Calculations on triclinic ordered Hf0.125Ti0.875O2 (P1) (+2% uniaxial strain along [001], other dimensions held) with GFN1-xTB (tight binding) (remark: doubtful) yield a conduction-band effective mass of 3.46 m_e. Calculations on monoclinic C10H2Br2O2S2 (C2/c) with rVV10 yield a direction-averaged hole mass mh (harmonic mean) of 1.726 m_e. With DFT (PBEsol), we obtain for monoclinic Sb2 Sc3 Te1 (C2/m) (Immm order) (remark: doubtful: it relaxed to a cell whose proportions differ from the given one's by over 8%) a density of states N(E) averaged over approximately EF ± 0.4 eV of 0.435 states/eV per atom. Calculations on Ag4InSn2Sb (Pmm2) with PET-OMat-S (machine-learned potential) (remark: doubtful: it relaxed to a cell whose proportions differ from the given one's by over 8%) yield a GH of 12.52 GPa, a Young's modulus E in the Hill approximation of 35.07 GPa, a Poisson's ratio (Hill) of 0.400, a speed of sound (longitudinal, polycrystalline) of 3.007 km s⁻¹, a vt (polycrystal) of 1.226 km s⁻¹ and a θD from elastic constants of 146.3 K. With DFT (PBEsol), we obtain for orthorhombic Sb1 Sc2 Te1 (Pmmn) a density of states N(E) averaged over approximately EF ± 0.2 eV of 0.496 states/eV per atom, a GH of 40.82 GPa, a Young's modulus E in the Hill approximation of 102.5 GPa, a Poisson's ratio (Hill) of 0.256, a speed of sound (longitudinal, polycrystalline) of 4.694 km s⁻¹ and a vt (polycrystal) of 2.688 km s⁻¹. With r2SCAN meta-GGA, we obtain for Mo8Co (I4/mmm) a bulk modulus B0 of 258 GPa. In experiments on O2 Si1 (P3221) at ambient pressure, the volume is 12.56 Å³/atom (diffraction). With CHGNet 0.3.0 (machine-learned potential), we obtain for tetragonal O2 Si1 (I-42d) (at 6 GPa) a volume per atom of 12.6 Å³ per atom. Calculations on trigonal B2 F8 Pb1 (P-3m1) with r2SCAN+rVV10 yield a direction-averaged hole mass mh (harmonic mean) of 2.501 m_e.